Simulation summary

orthorhombic InLiS2 (space group Pna2_1) / r2SCAN / lattice thermal conductivity along the a axis at 300 K from the Boltzmann transport equation with r2SCAN: 6.09 W/(m·K) / κ_ph(300 K) parallel to b from the Peierls–Boltzmann equation at the r²SCAN level: 5.95 W/(m·K) / κ_L along c at 300 K (r2SCAN-BTE): 7.25 W/(m·K) / κ-weighted median phonon MFP (r2SCAN, BTE, 300 K): 100.3 nm / directionally averaged lattice thermal conductivity κ_l at 300 K for a monoisotopic composition (Peierls–Boltzmann equation, r2SCAN): 6.47 W/(m·K) / τ_4ph⁻¹/τ_tot⁻¹ for heat-carrying modes (r2SCAN-BTE, T = 300 K): 11.2 %; vs experiment: thermal conductivity = 0.076 W/(cm K), thermal conductivity = 7.6 W/(m K) (along c, 300 K)
orthorhombic ScSe3Sm (space group Pnma) / HSE06 / ΔH_f: -2.05 eV atom⁻¹
Hf2NbIn (space group Cmcm) / r²SCAN+rVV10 / average volume per atom: 20.4 Å^3/atom
orthorhombic SbTi2Zr (space group Cmcm) / r²SCAN, from the Fermi surface / mean free-carrier plasma frequency ω_pl: 3.11 eV
orthorhombic Ag2CaSe4Si (space group I222) / r²SCANh / ΔH_f: -0.84 eV atom⁻¹
TiNb3O6 (space group R-3) / r2SCAN / bulk modulus B_0: 164 GPa
tetragonal FeGa2Se4 (space group P-42m) / r2SCAN / calculated E_g: 0.61 eV
hexagonal BCa3O3Sb (space group P6_3/mmc) / r²SCAN+rVV10 / magnetization M: 0.00 μB per atom
orthorhombic GeLiPt (space group Pnma) / PBEsol / ΔH_f: -0.63 eV atom⁻¹
orthorhombic K2MnS2 (space group Ibam) / HSE06 / calculated E_g: 3.64 eV
orthorhombic AlO3Y / HSE06 / maximum directional lattice thermal conductivity κ_lat at T = 300 K (BTE with HSE06 force constants): 11.88 W/(m·K)
monoclinic O2PbSr (space group P2_1/m) / HSE06 / calculated E_g: 3.18 eV
monoclinic Cl8In2Mn3 (100) surface (space group C2/m) / r2SCAN / ionization potential: 5.63 eV
LiGaO2 (space group Pna21) / r²SCAN+rVV10 / density: 4.25 g/cm^3 / decomposition energy (negative if stable): -75 meV/atom / E_coh: 4.84 eV atom⁻¹; vs experiment: density = 4.19 g/cm³ (orthorhombic, class 2mm)
orthorhombic CuNd3O (space group Cmcm) / r2SCAN / ω_p,mid/ω_p,max (principal values): 1 / solar absorptance of a flat surface: 43 % / visible light transmittance of a film 10 nm thick: 34 % / −ε′/ε″ (633 nm): 0.26 / reflectance at 633 nm: 56 % / polarization-dependent reflectance difference (633 nm): 7 points
rhombohedral F3MoNa3O3 (space group R3) / r²SCAN with the gap of HSE06, with independent particles / imaginary refractive index k of the film at 532 nm: 0.00 / Re(ñ) of the film at 532 nm: 1.72